Na3P (trisodium phosphide) (Fm-3m)
functional: r2SCAN+rVV10
volume per atom: 20.5 Å^3/atom
experimental value: Na3P (P63/mmc): volume = 23.32 Å³/atom (165 K, diffraction)

Sr2FeOsO6 (Fm-3m)
functional: r2SCAN+U
volume per atom: 12.2 Å^3/atom

FeCr4VS8 (P2/m)
functional: r²SCAN
volume per atom: 16.8 Å^3/atom

Sr2LaInS4 (P4/nmm)
functional: r²SCAN
volume per atom: 26.7 Å^3/atom

Ag2BiTaO6 (R-3)
functional: r²SCAN
volume per atom: 12.7 Å^3/atom

Mg3MoO6 (R3)
functional: r²SCAN
volume per atom: 10.5 Å^3/atom

Na4(BO3)Cl (R3m)
functional: GGA-PBE
volume per atom: 19.0 Å^3/atom

LiLa4CoO8 (Cmmm)
functional: GGA-PBE
volume per atom: 13.0 Å^3/atom

KSrP (P63/mmc)
functional: LAK
volume per atom: 28.3 Å^3/atom

NdBr2F (P6_3/mmc)
functional: r2SCAN+rVV10
volume per atom: 25.6 Å^3/atom

MgAu2O4 (I4_1/a)
functional: r2SCAN+rVV10
volume per atom: 11.6 Å^3/atom

LaSF (lanthanum sulfofluoride) (P4/nmm)
functional: GGA-PBE
volume per atom: 19.3 Å^3/atom
experimental value: volume = 19.09 Å³/atom (diffraction)

RhTe6Cl3 (R-3c)
functional: r2SCAN+D4
volume per atom: 29.4 Å^3/atom

Pb2HfTiO6 (P4mm)
functional: r2SCANh
volume per atom: 13.4 Å^3/atom

ordered Mg0.5Hg0.5Br2 (R-3m)
functional: HSE06+D3
volume per atom: 27.1 Å^3/atom

Cs4AuSbCl10 (P4/mmm)
functional: r2SCAN+rVV10
volume per atom: 33.2 Å^3/atom

Al2O3 (aluminium oxide) (Cmc2_1)
functional: r2SCAN+D4
volume per atom: 13.0 Å^3/atom
experimental value: Al2O3 (R-3c): volume = 8.48 Å³/atom (diffraction)

Mn2(CO3)(SeO3) (R3)
functional: r2SCAN+U
volume per atom: 11.5 Å^3/atom

Ca2RhAg (Fm-3m)
functional: r²SCAN
volume per atom: 21.9 Å^3/atom

Tl2HfO3 (Pnma)
functional: r²SCAN
volume per atom: 21.8 Å^3/atom

RbY2F7 (Fd-3m)
functional: GGA-PBE
volume per atom: 17.1 Å^3/atom

NHS2F6 (P1)
functional: rev-vdW-DF2
volume per atom: 14.8 Å^3/atom

Dy2InGe2 (P4/mbm)
functional: GGA-PBE
volume per atom: 23.0 Å^3/atom
experimental value: volume = 22.20 Å³/atom (120 K, diffraction)

RaAg2SnTe4 (C2221)
functional: r2SCAN+rVV10
volume per atom: 34.7 Å^3/atom

AgCrS2 (R-3m)
functional: GGA-PBE
volume per atom: 19.5 Å^3/atom
experimental value: AgCrS2 (R3m): volume = 18.11 Å³/atom (diffraction)

NbSeSCl2 (P-1)
functional: vdW-DF3-opt2
volume per atom: 22.7 Å^3/atom

RbBeCl3 (C2/m)
functional: r2SCAN+rVV10
volume per atom: 24.9 Å^3/atom

KMgAlF6 (Imma)
functional: GGA-PBE
volume per atom: 14.2 Å^3/atom

LaMgSn (Pnma)
functional: r²SCAN
volume per atom: 28.4 Å^3/atom

CaLa2O4 (R-3m)
functional: GGA-PBE
volume per atom: 16.3 Å^3/atom

L12 UIr3
functional: GGA-PBE
volume per atom: 16.6 Å^3/atom
experimental value: volume = 16.45 Å³/atom (diffraction)

Pt4Se3Cl2 (P-3m1)
functional: r2SCAN+rVV10
volume per atom: 20.2 Å^3/atom